DFT results

| formula | symmetry | case | method | remark | result | measured |
|---|---|---|---|---|---|---|
| rock-salt GaTe | Fm-3m | +1% uniaxial strain along [110] | r²SCAN | - | density ρ 6.489 g cm⁻³; average nearest-neighbor distance 2.920 angstrom; shortest Ga–X distance (X in the first shell) 2.920 angstrom; first-shell Ga bond distance (max.) 2.940 angstrom; mean transverse normal strain -0.325 % | unstrained GaTe (monoclinic, C2/m): density 5.44 g/cm³ |
| ZrS3 | Cmcm | +1% uniaxial strain along [001] | HSE06+D3 | - | a-axis lattice constant 5.110 angstrom; lattice constant b 18.47 angstrom; length of lattice vector c 3.657 angstrom; density ρ 3.606 g cm⁻³; average nearest-neighbor distance 2.325 angstrom; shortest Zr–X distance (X in the first shell) 2.602 angstrom | unstrained ZrS3 (monoclinic, P21/m): density 3.66 g/cm³ (298 K) |
| Ni3Pd3InSn | Pm | +1% biaxial strain in the (010) plane | r²SCAN | - | first-shell In bond distance (max.) 2.884 angstrom; out-of-plane strain normal to (010) -0.860 % | - |
| Ga2B3N5 | Cm, No. 8 | biaxially strained by +1.5% in the (010) plane | evGW0@PBEsol | - | calculated bandgap energy 3.96 eV | - |
| HfZr2Ti2O10 | R3m, No. 160 | at 15 GPa | SevenNet-0 (machine-learned potential) | - | mean atomic volume 9.9 A^3/atom | - |
| β-chromic phosphate | Cmcm, No. 63 | spins antiparallel between neighbouring (001) planes | GGA-PBEsol | - | mean atomic volume 10.2 A^3/atom | CrPO4 (Imma): volume 11.74 Å³/atom (diffraction) |
| SnMgS2 | I-42d, No. 122 | - | HSE | - | enthalpy of formation -0.76 eV atom⁻¹ | - |
| calcium selenite | P21/c, No. 14 | biaxially strained by +1.5% in the (010) plane | r²SCAN | - | conduction-band effective mass 1.32 m0 | - |
| BSe | R-3m | at 2 GPa | r2SCAN+D3(BJ) | - | mean atomic volume 15.4 A^3/atom | - |
| Ru5Pt2Si2Ge2 | P3m1, No. 156 | at 5 GPa | GGA-PBEsol | - | D(E) averaged from about 0.4 eV below to about 0.4 eV above EF 0.760 states/eV per atom | - |
| KPb2F5 | I4/mmm, No. 139 | - | vdW-DF3-opt2 | - | bulk modulus 30 GPa | - |
| Ba4Zr3S10 | I4/mmm, No. 139 | [110] axis strained by +3%, remaining dimensions unchanged | TM | - | calculated bandgap energy 0.55 eV | - |
| BaMnAs | P4/nmm, No. 129 | at 4.5 GPa | HSEsol | doubtful: it relaxed to a cell whose proportions differ from the given one's by over 8% | net magnetic moment μ 1.35 μ_B/atom | - |
| Fe2ZnGa | I4/mmm, No. 139 | - | HSE | - | net magnetic moment μ 0.00 μ_B/atom | - |
| Sc4InN5 | I4/m | - | GGA-PBEsol | - | conduction-band effective mass 0.55 m0 | - |
| CH7N7O4 | Pc, No. 7 | biaxially strained by -0.75% in the (001) plane | B3LYP | - | calculated Eg (direct) 4.139 eV | - |
| Zr5Ru4Co | P4/mmm, No. 123 | - | SevenNet-l3i5 (machine-learned potential) | - | G_Hill 31.90 GPa; Hill Young's modulus EH 90.19 GPa; C11 229.3 GPa; C12 148.2 GPa; C13 147.0 GPa; C33 224.0 GPa | - |
| Hg3SiS2F6 | P-3m1 | - | rev-vdW-DF2 | - | calculated bandgap energy 2.76 eV | - |
| In4Ga3P5Bi2 | R3m, No. 160 | - | GGA-PBEsol | - | mean atomic volume 21.2 A^3/atom | - |
| Hf4InSn | Cmmm | - | HSE | doubtful: it includes the strain energy of another functional's geometry | enthalpy of formation -0.27 eV atom⁻¹ | - |
| MoB-type tungsten monoboride | - | - | GGA-PBEsol | - | D(E) averaged from about 0.2 eV below to about 0.2 eV above EF 0.300 states/eV per atom | - |
| Mg3Ga2O6 | R3m, No. 160 | - | GGA-PBEsol | - | mean atomic volume 11.1 A^3/atom | - |
| Cd2Bi2O7 | C2/m, No. 12 | - | SevenNet-0 (machine-learned potential) | - | mean atomic volume 17.8 A^3/atom | - |
| Ca3MgZn2N2Sb2 | Pm, No. 6 | - | r²SCAN | - | density ρ 4.372 g cm⁻³; average nearest-neighbor distance 2.230 angstrom; a-axis lattice constant 6.872 angstrom; lattice constant b 3.940 angstrom; length of lattice vector c 8.047 angstrom; angle β between the conventional lattice vectors a and c 107.6 ° | - |